Calculated properties

| crystal | space group | system | theory | remark | result | expt. |
|---|---|---|---|---|---|---|
| ZrAl2 | Cmmm | - | r2SCAN | - | formation energy -0.55 eV/atom | ZrAl2 (C14 Laves, MgZn2 type (hP12), P63/mmc): formation enthalpy = -168.9 kJ/mol (298 K, solution calorimetry in liquid Al) |
| BiTeI | P3m1 | - | HSE06+D3 | - | calculated band gap 1.56 eV | optical gap = 0.46 eV (E parallel to c, possibly direct transition) |
| MgSeO4 | Cmcm | - | HSE06 | - | formation energy -1.46 eV/atom | MgSeO4 (phase not stated): formation enthalpy = -1.6722 eV/atom (298 K) |
| (2-10)-oriented Lu4Hf3O12 surface | P-1 | - | r2SCAN | - | surface energy 1.30 J/m2 | - |
| (210)-oriented Ra2ZrS4 surface | Pnma | - | r2SCAN | - | surface energy 0.41 J/m2 | - |
| Ta6ReAu | Pm-3 | - | r2SCAN+rVV10 | - | formation energy -0.19 eV/atom | - |
| Y2SiO4(CO3) | P-1 | - | r2SCAN+U ΔSCF, scaled to measurement | - | estimated energy of Ce³⁺'s lowest 4f-5d absorption 3.61 eV | - |
| Ca3Sn2O7 | Cmc21 | - | r2SCAN | - | density 4.99 g/cm³; energy above competing phases 25 meV/atom; cohesive energy 5.31 eV/atom | - |
| Ca3MoO6 | P21/c | - | r2SCAN | - | shear modulus 67 GPa; Young's modulus 172 GPa | - |
| ScMg2Pt | Fm-3m | - | r2SCAN | - | formation energy -0.54 eV/atom | - |
| ScAlO3 | Pm-3m | - | r2SCAN | - | density 4.24 g/cm³; energy above competing phases 440 meV/atom; cohesive energy 6.37 eV/atom | ScAlO3 (perovskite, Pnma): density = 4.28 g/cm³ |
| ordered In1.5Ga0.5O3 | R-3 | - | HSE06 | - | calculated band gap 3.03 eV | - |
| (101)-oriented Ba2CuScO4 surface | P4/mmm | - | r2SCAN+rVV10 | - | ionization energy 3.15 eV | - |
| LaCo2Ge2 | I4/mmm | - | r2SCAN | - | bulk modulus 105 GPa | - |
| Hf3Al | P63/mmc | - | r2SCAN+rVV10 | - | density 11.64 g/cm³; energy above competing phases 16 meV/atom; cohesive energy 6.19 eV/atom; states at Fermi level 0.53 per eV per atom | - |
| (001)-oriented ScPtAl surface | Pnma | - | r2SCAN | - | work function 3.59 eV | - |
| Mo2RhB2 | Pnnm | - | r2SCAN | - | bulk modulus 307 GPa | - |
| ScAlN2 | Pmc21 | - | a search for surface states (r2SCAN) | may differ on a face or cut of like energy | calculated reach of empty surface states into the gap 0.86 eV; calculated reach of filled surface states into the gap 0.14 eV; calculated part of the gap that surface states fill 1.00 eV | - |
| (011)-oriented Nb3Ni3Ga2 surface | Cmcm | spin-paired calculation | r2SCAN | - | work function 4.51 eV | - |
| Ge32NSe31 | Pm-3m | - | r2SCAN | - | formation energy -0.09 eV/atom | - |
| (1-10)-oriented KCd4Ga5S12 surface | P1 | - | r2SCAN+rVV10 | - | surface energy 0.61 J/m2 | - |
| ZrSe5 | Cmcm | - | r2SCAN+rVV10 | - | volume 26.3 Å³/atom | - |
| (013)-oriented Y2Ni2Cu surface | Immm | spin-paired calculation | r2SCAN | - | work function 3.23 eV | - |
| VSCl | Pmmn | (013) surface | r2SCAN+rVV10 | - | surface energy 0.21 J/m2 | - |
| GaZr3N4 | Pm-3m | - | r2SCAN+rVV10 | - | volume 11.8 Å³/atom | - |
| Mg8Hg7Zn16GeS32 | P-42m | (221) surface | r2SCAN | may be polar | surface energy 0.63 J/m2 | - |
| Ni8Sn | I4/mmm | - | r2SCAN | - | shear modulus 84 GPa; Young's modulus 222 GPa | - |
| (21-30)-oriented MgAu2Ga surface | P63/mmc | - | r2SCAN | - | work function 4.34 eV | - |
| Cd2ZnSe2S | Cmc21 | - | HSEsol | - | calculated least direct gap 1.92 eV; calculated band gap with spin-orbit coupling 1.84 eV; density 5.37 g/cm³; energy above competing phases 22 meV/atom | - |
| Ag2CuPO4 | P1 | - | PBE0 | - | calculated least direct gap 2.97 eV; density 5.81 g/cm³; energy above competing phases 88 meV/atom | - |
| HeZr3Ni6Si6 | P-1 | no spin | r2SCAN | - | formation energy -0.55 eV/atom | - |
| beta-NaFeO2-type LiInSe2 | - | - | G0W0@r2SCAN | - | calculated band gap by G0W0 3.13 eV | band gap = 2.83 eV (300 K, UV-vis-NIR transmission) |